DFT results

monoclinic Se$_{2}$Si (space group C2/c) | PBE+D3(BJ) | volume per atom: 27 Å3/atom [measured: Se2Si (Ibam): volume = 28.28 Å³/atom (diffraction)]
tetragonal AlIn$_{2}$NSb$_{2}$ (space group I$\bar{4}$m2) | LDA | near-Fermi-level density of states (DOS, window half-width ≈ 0.2 eV): 0.318 states/eV per atom
Ni2P (space group P-62m) | PW91 | enthalpy of formation: -0.5 eV atom⁻¹ [measured: formation enthalpy = -44 kcal/mol (298 K)]
ordered Sr$_{0.5}$Ca$_{0.5}$TiO$_{3}$, (100)-oriented film, about 8 Å thick | PBE | electron affinity (EA): 3.6 eV
Zr2CN (space group R-3m), B substituting for C, 25% B | PBEsol | near-Fermi-level density of states (DOS, window half-width ≈ 0.4 eV): 0.260 states/eV per atom
ClFeI$_{3}$Mg, 2D form | HSE06 (remark: doubtful) | theoretical E$_{g}$: 2.6 eV
zinc-blende InAs (space group F-43m), neutral In interstitial, 32-atom cell, In-rich | PET-OMat-S+D3(BJ) (machine-learned potential) | defect formation enthalpy ΔH$_{f}$: 2.1 eV
rhombohedral AsBiSeTe$_{2}$ (space group R3m), 2D form, 2 layers | r2SCAN+D4 (remark: doubtful) | ionisation energy: 5.2 eV
orthorhombic Al$_{3}$As$_{2}$P(010) surface (space group Imm2), 12.0 Å film | LAK (remark: doubtful: it includes the strain energy of another functional's geometry) | specific surface energy: 0.9 J/m²
tetragonal Bi$_{2}$O$_{2}$Se(101) surface (space group I4/mmm), 11.1 Å film | LDA | ionisation energy: 4.8 eV [measured: Bi2O2Se (I4/mmm): ionisation energy = 5.1 eV (n-type, valence band level)]
monoclinic ordered MoS$_{0.5}$Se$_{1.5}$ (space group Cm), 2D form, 2 layers | PBE+D3(BJ) (remark: doubtful) | electron affinity (EA): 3.7 eV
hexagonal AlInO$_{3}$ (space group P6$_{3}$/mmc), Ge on the Al site (Ge$_{\mathrm{Al}}$), 1 in 6 | PBE | ΔE$_{sub}$: 4.9 eV
rhombohedral InTe (space group R3m) | PBE0@PBE | theoretical E$_{g}$: 1.2 eV [measured: InTe (tetragonal TlSe-type, I4/mcm): band gap = 0.4 eV (77 K, scanning tunnelling spectroscopy)]
orthorhombic BaO$_{3}$Sn (space group Cmmm), neutral Ba vacancy (V$_{\mathrm{Ba}}$), under -1.2% of biaxial strain in the (110) plane, 30-atom cell, from the pure elements | PBEsol (remark: doubtful: it includes the strain energy of another functional's geometry) | defect formation enthalpy ΔH$_{f}$: 9.1 eV
tetragonal BiCuOSe(100) surface (space group P4/nmm), 3.9 Å film | PBE+D4 (remark: doubtful: it includes the strain energy of another functional's geometry) | specific surface energy: 0.7 J/m²
trigonal MgPb$_{2}$SSe$_{2}$ (space group P$\bar{3}$m1), neutral Pb-on-Mg antisite defect (Pb$_{\mathrm{Mg}}$), 24-atom cell, from the pure elements | PET-OMAD-S (machine-learned potential) | defect formation enthalpy ΔH$_{f}$: 1.7 eV
trigonal Cu$_{4}$NaO$_{3}$S (space group P3m1) | MACE-MPA-0 (machine-learned potential) | Debye temperature from elastic constants: 262.6 K
Al2AsSb (space group R3m), (11-20) surface, 10.5 Å film | PBEsol | theoretical E$_{g}$: 0.4 eV
AlInN2 (space group Pmc21) | HSE06@PBE | theoretical E$_{g}$: 2.5 eV [measured: Al0.5In0.5N (alloy, wurtzite, P63mc): optical gap = 2.56 eV (film, sputtered on sapphire, degenerate n-type 10^20-10^21 cm-3, Burstein-Moss shifted)]
trigonal C$_{4}$Si$_{3}$Ti (space group P3m1) | PBE | elastic stiffness constant C$_{13}$: 77.86 GPa | elastic stiffness constant C$_{33}$: 436.1 GPa | elastic stiffness constant C$_{44}$: 46.36 GPa
NiNbO4 (space group P2/c), (001) surface, 7.5 Å film | HSE06 | magnetic moment: 0.2 μB/atom
monoclinic RhRu(001) surface (space group C2/m), 13.8 Å film | PET-MAD-S 1.6 (machine-learned potential) | specific surface energy: 2.7 J/m²
CoPdGeSi (space group P4mm), (110) surface, 7.0 Å film | LDA (remark: doubtful: it includes the strain energy of another functional's geometry) | specific surface energy: 1.3 J/m²
NaBiSSe (space group R3m) | HSE06@PBE | theoretical E$_{g}$: 1.9 eV